[MACE-MPA-0 (machine-learned potential)] orthorhombic ordered W0.5Mo0.5 (Cmmm), -1.2% biaxial strain in the (001) plane: lowest optical phonon at the zone centre (negative if imaginary) = 156.8 cm⁻¹
[Stillinger-Weber (force field)] cubic ordered Cd0.75Zn0.25S (P-43m), -0.5% biaxial strain in the (001) plane: energy relative to the unstrained cell = 0.403 meV/atom, mean in-plane stress, positive in tension = -0.567 GPa
[DFT (PBEsol)] cubic Al4CdMgO8 (F-43m): shear modulus (Hill average) = 81.07 GPa, Young's modulus (Hill average) = 212.9 GPa, elastic constant C11 = 253.7 GPa, elastic constant C12 = 157.9 GPa, elastic constant C44 = 115.3 GPa
[PET-MAD-S 1.6 (machine-learned potential)] trigonal AlGa2N2P (P3m1): elastic constant C44 = 69.53 GPa
[DFT (PBEsol)] γ-SnF2 (P41212), +2% biaxial strain in the (001) plane, other dimensions held: lowest optical phonon at the zone centre (negative if imaginary) = 40.04 cm⁻¹, mean electronic relative permittivity = 3.552, long-wavelength refractive index (mean over directions) = 1.885, birefringence (extraordinary less ordinary index) = 0.006
[optB88-vdW] trigonal GaInAl2Se6 (P-3m1): formation energy = -0.6 eV/atom
[MACE-MPA-0 (machine-learned potential)] tetragonal NbTa2K3O9 (P4/mmm), +1% biaxial strain in the (110) plane: volume = 13 Å³/atom
[DFT (PBE)] orthorhombic potassium tantalate (Cmcm): formation energy = -2.5 eV/atom [lab value: KTaO3 (perovskite, Pm-3m): formation enthalpy = -1408 kJ/mol, or -2.919 eV/atom (powder, calorimetry)]